Computed values

Crystal  Symmetry  Case  expt.  Method  Remark  Electronic permittivity
Mn$_4$Nb$_2$O$_9$  P$\bar{3}$c1  using the r²SCAN-D3 relaxed structure  -  hybrid DFT (HSE06)  on the structure from r²SCAN+D3  4.69
BaGa$_2$Si$_2$O$_8$  C2/c  -  -  r2SCANh  -  2.62
CdCl2-type nickel dichloride  R$\bar{3}$m  -  -  PBE+D3  D3 may have made this false  5.25
barium magnesium tetrafluoride (BaMgF$_4$)  Cmc2$_1$  -  -  HSE06+D3  -  2.18
aluminium arsenide (AlAs)  -  -  electronic permittivity = 8.48 (zincblende)  r2SCANh  -  7.89
MgTe$_2$O$_5$  Pbcn  -  -  BLYP  -  4.27
alpha-aluminium oxide  R$\bar{3}$c  -  electronic permittivity = 3.1 (single crystal, 300 K)  r2SCAN0  -  2.92
BiNbO4  Pnna  -  -  B3LYP  -  4.98
fluorite cadmium(II) fluoride  -  structure from r2SCAN relaxation  electronic permittivity = 2.4 (fluorite, 80 K)  r2SCAN with spin-orbit coupling, by independent particles and with the shift to HSE06's gap  -  2.52
thenardite (anhydrous sodium sulfate)  -  structure from r2SCAN relaxation  -  r2SCAN with independent particles and G0W0's gap  -  2.14
rock-salt calcium monoselenide  Fm$\bar{3}$m  -  electronic permittivity = 5.04 (rock-salt)  DFT (r2SCAN)  -  5.08
scheelite gadolinium lithium fluoride  -  -  -  B3LYP  -  2.22
yttrium monoaluminate (YAlO$_3$)  Pnma  -  electronic permittivity = 3.677 (orthorhombic distorted perovskite (Pbnm), single crystal, along a, 300 K, spectroscopic ellipsometry)  PBE0  -  3.69
Sr3Ga3TaSi2O14  P321  -  -  r2SCANh  -  3.12
zinc gallium oxide spinel  -  -  electronic permittivity = 3.78 (single crystal, infrared ellipsometry)  r2SCAN0  -  3.47
ZnTa2O6  P42/mnm  on the r2SCAN+rVV10 structure  -  DFT (r2SCAN)  -  5.10